Formula & Symmetry & Theory & Theoretical bandgap energy [eV] & lab value \\
\hline
rocksalt calcium monosulfide & Fm-3m & HSE & 3.41 & band gap 4.41 eV \\
Li3CuS2 & Ibam & HSE & 3.11 & - \\
Li$_{8}$PdO$_{6}$ & R-3 & HSE & 3.51 & - \\
strontium zincate & Pnma & DD-r²SCANH with spin-orbit coupling & 5.06 & SrZnO2 (Pnma): band gap 3.95 eV (nanostructure, optical absorption edge) \\
Mg$_{2}$V$_{4}$O$_{9}$ & C2/c & HSE & 1.79 & - \\
Cu$_{2}$SnTeS$_{2}$ & Imm2 & HSE & 0.82 & - \\
Fe2Pt & I4/mmm & r²SCAN & 0.00 & - \\
Y$_{6}$CdTl$_{5}$ & Cmmm & r²SCAN & 0.00 & - \\